We ran r2SCAN meta-GGA on EuNi2Ga [P63/mmc] and found that its volume per atom is 18.2 Å³/atom. When LiCu2F4 [Fd-3m] (at the lattice parameters of LiAg2F4) is calculated with r2SCAN meta-GGA, the mean density of states in a window of roughly ±0.4 eV centred on EF is 0.743 states/eV per atom, the spin polarization ratio near the Fermi energy is -99.78 % and the maximum local spin moment is 0.438 μ_B. When KH2PO3Se [Cm] (applied [100]–[010] shear of +2.4%) is calculated with mBJ (remark: doubtful), the mh* (harmonic average over directions) is 3.903 mₑ. We ran r2SCANh on BaZnO2 [P3121] (+2% uniaxial strain along [0001]) and found that its computed band gap is 3.61 eV. When CO2 [P42/mnm] is calculated with HSE06+D3, the lattice parameter c is 4.817 Å, the mass density is 1.607 g cm⁻³, the average nearest-neighbor distance is 1.162 Å, the shortest center-to-vertex distance in the O coordination polyhedron is 1.162 Å and the longest O–X distance (X = first-shell neighbor) is 1.162 Å. When CO2 (solid, Pa-3) is measured, the density is 1582 kg/m³ (183 K). When β-PbO (pressure: 2 GPa) is calculated with SCAN+rVV10, the computed Eg (direct) is 2.466 eV. As measured, PbO (P4/nmm) at ambient pressure has a smallest direct gap of 2.84 eV (300 K, optical absorption). We ran DFT-LDA on HfTiCu [P4/nmm] (+1.5% biaxial strain parallel to (110)) and found that its mean density of states in a window of roughly ±0.2 eV centred on EF is 0.649 states/eV per atom. When B6As5Sb [Cm] (+1% biaxial strain parallel to (001)) is calculated with GLLB-SC, the electron band mass is 0.29 mₑ. When C8H8I4 [P21/c] is calculated with DSH, the computed Eg (direct) is 4.581 eV. We ran HISS on YPd5Al4 [P4/mmm] and found that its volume per atom is 15.4 Å³/atom. When Ru3Ni [P4/mmm] is calculated with rMS-RPBEl, the mean density of states in a window of roughly ±0.2 eV centred on EF is 1.279 states/eV per atom and the mean Fermi speed is 3.978 10⁵ m/s. When In5Sn3 [P4/mmm] is calculated with PET-OMAD-S (machine-learned potential) (remark: doubtful: it relaxed to a cell whose proportions differ from the given one's by over 8%), the formation energy per atom is 0.00 eV atom⁻¹.